Simulation summary

r2SCAN gives Zn16Hf15MoO48 (space group P1) a formation energy per atom of -2.80 eV per atom. r2SCAN+rVV10 gives LuIn7Se20 (space group Cm) a formation energy per atom of -0.53 eV per atom. r2SCAN+rVV10 predicts that Cu2SnSe2S (space group Cc) has a formation energy per atom of -0.35 eV per atom. r2SCAN predicts that ordered MnGa0.5Al0.5 (space group Pmmm) has a formation energy per atom of -0.28 eV per atom. r2SCAN+rVV10 predicts that Ba2Sb2S5 (space group Pca2_1) has a formation energy per atom of -1.32 eV per atom. r2SCAN gives CeAuGe (space group P6_3mc) a formation energy per atom of -0.91 eV per atom. rev-vdW-DF2 gives Ga7AsSe20 (space group Cm) a formation energy per atom of -0.32 eV per atom. r2SCAN predicts that Ba4TiIrO8 (space group Cmmm) has a formation energy per atom of -2.72 eV per atom. r2SCAN predicts that Hg2GeTe4 (space group I-4) has a formation energy per atom of -0.15 eV per atom. When WSe2 (P63/mmc) is measured, the formation enthalpy is -190 kJ/mol (at 298 K). optB88-vdW gives 2H-WSe2 (space group P63/mmc) a formation energy per atom of -0.54 eV per atom. r2SCAN predicts that MnCo6Al5 (space group P-3m1) has a formation energy per atom of -0.47 eV per atom. r2SCAN+D4 gives YSb24As7S48 (space group Cm) (spin polarisation off) a formation energy per atom of -0.33 eV per atom.